Calculated properties

tetragonal FeV$_2$Si$_2$ (P4/mbm, No. 127) / DFT (LDA) / density of states N(E) averaged over approximately E$_F$ ± 0.2 eV: 0.755 states/eV per atom / spin polarization P close to the Fermi level: -24.46 % / highest spin magnetic moment among all atomic sites: 1.257 Bohr magnetons
monoclinic Ti$_3$TaNb$_2$GeSi$_2$ (Cm, No. 8) / PET-OMAD-S (machine-learned potential) / isotropic aggregate V$_S$: 3.212 km/s / Debye temperature Θ$_D$ from the average sound velocity: 426.2 K
monoclinic VTaS$_4$ (P2/c, No. 13) / DFT-PBEsol / average S-site bond length (3 nearest neighbors): 2.381 Å
orthorhombic Sr$_2$In$_2$S$_5$ (Ima2, No. 46) / B1WC / calculated E$_g$: 1.45 eV
tetragonal Cu$_5$Al$_2$ (I4/mmm, No. 139), under 2.5 GPa / r2SCAN+SOC / density of states N(E) averaged over approximately E$_F$ ± 0.2 eV: 0.245 states/eV per atom
rhombohedral Cr$_3$S$_4$ (R$\bar{3}$, No. 148) / DFT-PBEsol / density of states N(E) averaged over approximately E$_F$ ± 0.4 eV: 0.632 states/eV per atom
monoclinic Ti$_4$Co$_2$AgIn$_4$ (P2/m, No. 10), (001) biaxial strain, ε = -2.4% / PBEsol+DMFT / calculated E$_g$: 0.00 eV
KLuS2 (R-3m) / DFT-HSE06 / calculated E$_g$: 3.34 eV [experiment: optical gap = 4.03 eV (at room temperature, by photoluminescence excitation, on Eu-doped single-crystalline platelets)]
cubic HfMnPtRh (F$\bar{4}$3m, No. 216) / WC / magnetization M: 1.12 Bohr magnetons per atom
rhombohedral CdZn$_6$Se$_7$ (R3m, No. 160), (0001) biaxial strain, ε = +1.5% / r2SCAN+D3(BJ) / harmonic average of the effective mass of holes over crystal directions: 0.438 mₑ / energy difference ΔE with respect to the unstrained lattice: 3.961 meV per atom / mean in-plane stress (negative in compression): 1.798 GPa
trigonal WNbSeTe$_3$ (P3m1, No. 156) / rev-vdW-DF2 / density of states N(E) averaged over approximately E$_F$ ± 0.4 eV: 0.513 states/eV per atom
MgScTi4Ni6 (I4/mmm), -2.4% uniaxial strain along [110] / mBEEF / density of states N(E) averaged over approximately E$_F$ ± 0.4 eV: 0.905 states/eV per atom
TaFe2B4 (Immm) / BEEF-vdW (remark: doubtful: it includes the strain energy of another functional's geometry) / ΔE$_f$: -0.48 eV/atom
orthorhombic Sc$_2$Co$_2$Al (Immm, No. 71) / PET-OMat-S (machine-learned potential) / frequency of the lowest Γ-point optical mode (negative values denote imaginary frequencies): 150.4 cm-1
tetragonal Y$_3$Ru$_2$Pb (P4/mmm, No. 123) / PET-OMat-S (machine-learned potential) / incompressibility: 77 GPa
trigonal Co$_6$NiTa$_2$V$_2$ (P3m1, No. 156), (0001) biaxial strain, ε = -3% / DFT-HSE06 / calculated E$_g$: 0.00 eV
monoclinic BiAs$_2$InSe$_2$Te$_4$ (Pm, No. 6), (001) plane strained biaxially by +3%, remaining dimensions unchanged / sX-LDA / calculated E$_g$: 0.42 eV
hexagonal HfTiAsB (P6$_3$mc, No. 186) / HSEsol / volume: 15.1 Å³/atom
orthorhombic Cs$_2$Mg$_2$Zn$_6$As$_3$P$_3$ (Fmm2, No. 42), ordered Fmm2 structure with 57% unlike-atom pairs / DFT-HSE06 / ΔE$_f$: -0.50 eV/atom
MgAu2Ga (Fm-3m), +1.6% biaxial strain in the (001) plane / DFT-r2SCAN / density: 11.96 g/cc / average nearest-neighbour interatomic distance: 2.803 Å / min. Mg–1NN distance: 2.803 Å / first-shell Mg bond distance (max.): 2.803 Å / out-of-plane strain normal to (001): -3.246 %
PbSb2O6 (P-31m), -4.5% biaxial strain in the (0001) plane / DFT-r2SCAN / calculated lowest direct bandgap: 3.562 eV
SrCoIn (Pnma) / DFT-PBEsol / frequency of the lowest Γ-point optical mode (negative values denote imaginary frequencies): 62.70 cm-1
hexagonal RuCo$_5$Cu$_2$ (P$\bar{6}$m2, No. 187) / GAM / magnetization M: 1.16 Bohr magnetons per atom
CoAg (R-3m), spins ferromagnetic / DFT (LDA) (remark: doubtful: it includes the strain energy of another functional's geometry) / ΔE$_f$: 0.48 eV/atom